trigonal InRh3Fe2 (space group #164), -0.5% biaxial strain parallel to (11-20) by PET-OMat-S (machine-learned potential) => E_strained − E_unstrained 0.636 meV per atom, mean in-plane stress σ∥ (positive = tensile) -1.398 GPa
tetragonal Ti2HfBa3O9 (space group #99), -3% [001] uniaxial strain, lateral dimensions fixed by MACE-MPA-0 (machine-learned potential) => E_strained − E_unstrained 9.064 meV per atom, uniaxial normal stress (compression negative) -8.486 GPa
trigonal SrSi2 (space group #164), lattice fixed to that of CaSi2 by GGA-PBE => theoretical band gap 0.00 eV; vs measured: unstrained SrSi2 (P4132): band gap 0.04 eV (infrared optical conductivity)
rhombohedral FeBiS3 (space group #160), at 8 GPa by GGA-PBEsol => cell volume per atom 16.9 Å³/atom
GeSi5C6 (space group P3m1), -3% uniaxial strain along [11-20] by GFN1-xTB (tight binding) => theoretical band gap 2.05 eV
SnCdO2 (space group Aem2) by DFT-LDA => mh* (harmonic average over directions) 1.122 m₀
tetragonal InMg (space group #123), -1% biaxial strain parallel to (110) by AM05 (remark: without LO-TO splitting) => maximum zone-center phonon frequency (no LO-TO splitting) 217 cm^-1
tetragonal Al8MnLa2 (space group #123) by MACE-MPA-0 (machine-learned potential) => bulk modulus B 72 GPa
trigonal GaInSSe (space group #156), +1.5% biaxial strain parallel to (0001) by PBE+D3(BJ) => E_strained − E_unstrained 3.106 meV per atom, mean in-plane stress σ∥ (positive = tensile) 1.361 GPa
monoclinic InScLa2O6 (space group #14), +2.4% biaxial strain parallel to (001) by vdW-DF-C09 => electron effective mass 0.58 m₀
monoclinic ZnMgSi2N4 (space group #7), +2% biaxial strain parallel to (001) by GGA-PBE => longest Zn–neighbour distance in the first coordination sphere 2.114 Å, strain along the (001) plane normal -1.356 %
orthorhombic Zr2SnBaO6 (space group #25) by GGA-PBEsol => theoretical minimum direct band gap 2.958 eV